DFT results

Within HSE06 hybrid DFT, HfBi2BaO6 in #146 (at the lattice parameters of SrBi2HfO6) is found to have a calculated smallest direct gap of 4.133 eV and a median energy of the optical transitions of 7.951 eV.

AlCrF6 in #123 (parallel spin alignment) was studied in PBEsol+U, where its volume equals 13.0 Å³ per atom.

Within GGA-PBEsol, AuSi in #194 is found to have a density of states within about 0.2 eV of the Fermi level of 0.380 states/eV per atom, a mean Fermi velocity of 8.569 10⁵ m/s, a shear modulus (Hill average) of 21.15 GPa, a Young's modulus (Hill average) of 60.03 GPa, an elastic constant C11 of 149.7 GPa and an elastic constant C12 of 116.4 GPa.

Within OFR2, VCo in #221 (+1% [110] uniaxial strain) is found to have a net moment of 0.98 μB per atom.

C10H4N4S4 in #14 (at 6 GPa) was studied in HSE06+D3, where its volume equals 10.5 Å³ per atom. Experimentally, C10H4N4S4 (P21/c) at ambient pressure has a volume of 13.06 Å³/atom (291 K, diffraction).

Within HSEsol, Sn4Hg2S3Te3 in Pm (at 1 GPa) is found to have a calculated band gap of 0.77 eV.

Ti4Zr2GeAs2 in #38 (at 1.5 GPa) was studied in WC, where its calculated band gap equals 0.00 eV.

Within HSE06 hybrid DFT, Si3Ge5O16 in #1 is found to have a calculated band gap of 5.91 eV.

NiYb2BaO5 in #71 (+0.75% [001] uniaxial strain) was studied in GGA-PBEsol (remark: doubtful), where its energy relative to the unstrained cell equals 0.406 meV/atom and its uniaxial stress, positive in tension equals 1.515 GPa.

Sn2Cu4La in #140 was studied in PET-OMat-S (machine-learned potential), where its volume equals 18.5 Å³ per atom.

Within HSE06 hybrid DFT, AlIr6Zr in #123 is found to have a volume of 14.6 Å³ per atom.

Within TASK, Ni2Mo2W in #107 (uniaxially strained by -2.4% along [001], zero transverse strain) is found to have a calculated band gap of 0.00 eV.

SnGe4Si in #156 was studied in PET-OMAD-S (machine-learned potential), where its lowest optical phonon at the zone centre (negative if imaginary) equals 40.87 cm⁻¹.

Within MS-B86bl, lithium aluminium oxide in #194 (at 12 GPa) is found to have a mean electron mass of 0.51 electron masses.

Within GGA-PBEsol, In2CuNaSe4 in #42 is found to have a volume of 26.8 Å³ per atom.

Within GGA-PBEsol, TlHgBr3 in Pm-3m is found to have a volume of 32.6 Å³ per atom.

Within PBEsol+D3, Sn6AgBa in #123 is found to have a density of states within about 0.2 eV of the Fermi level of 0.431 states/eV per atom.

Within GW (G₀W₀@r2SCAN), RhRbS2 in #166 is found to have a calculated band gap of 1.81 eV.

Ru3Pt5 in Cmmm was studied in SCAN, where its density of states within about 0.2 eV of the Fermi level equals 1.260 states/eV per atom.

Within r2SCAN meta-GGA, Sr4SeTe3 in Cmmm is found to have an energy of formation of -2.11 eV per atom.

Mo3S4Te2 in #156 ((0001) in-plane biaxial strain of -3%, no out-of-plane cell relaxation) was studied in r2SCAN+D3(BJ), where its calculated band gap equals 0.00 eV.

Ga3Pt5 in #55 was studied in rVV10, where its density of states within about 0.4 eV of the Fermi level equals 0.302 states/eV per atom.

Within r2SCAN meta-GGA, Pd4YCaSi2P2 in #99 (+2% [110] uniaxial strain) is found to have a reflectance at 589 nm of 43.95 %, a refractive index at 589 nm of 2.426, an extinction coefficient at 589 nm of 2.361, a refractive index at 193 nm of 1.899 and an extinction coefficient at 193 nm of 1.642.

Within OFR2, In6P3AsSb2 in #156 (+2% [0001] uniaxial strain) is found to have a volume of 29.1 Å³ per atom.

Within MACE-MPA-0 (machine-learned potential), HfCrCN in #74 is found to have an energy relative to the I-4m2 order of 3.594 meV/atom.

NpOSe in #129 was studied in HSE06 hybrid DFT (remark: doubtful: the cells may be in different spin or electronic states, so their differences needn't come from the stated change), where its net moment equals 1.00 μB per atom.

TiPb2O4 in #139 (at 3 GPa) was studied in TM, where its volume equals 13.8 Å³ per atom.

Pb3ZnSe3Te in Pm was studied in r2SCAN meta-GGA, where its density equals 6.262 g/cm³, its mean distance to the nearest neighbour equals 2.707 Å, its lattice constant a equals 6.471 Å, its lattice constant b equals 4.512 Å, its lattice constant c equals 9.552 Å and its β of the conventional cell equals 90.93 °.

InSiTe3 in #162 (shear strain of +3% between the [11-20] and [1-100] directions) was studied in rev-vdW-DF2, where its median energy of the optical transitions equals 2.683 eV, its energy relative to the unstrained cell equals 2.122 meV/atom and its shear stress equals 0.724 GPa.

Cs2SiS3 in C2/m (+3% uniaxial strain along [100]) was studied in HSE06 hybrid DFT, where its longest distance from S to its first shell of neighbours equals 2.197 Å and its mean transverse strain equals -0.648 %.

Cs2CeI6 in P-3m1 was studied in SevenNet-0 (machine-learned potential) (remark: without LO-TO splitting), where its top optical phonon equals 129 cm⁻¹.

kotulskite (palladium monotelluride) in #194 (shear strain of +3.38% between the [1-100] and [0001] directions) was studied in PBEsol+DMFT, where its largest lasting moment of a d shell in the paramagnet equals 0.031 μB, its largest instantaneous moment of a d shell equals 0.747 μB and its mass enhancement of the quasiparticles equals 1.031.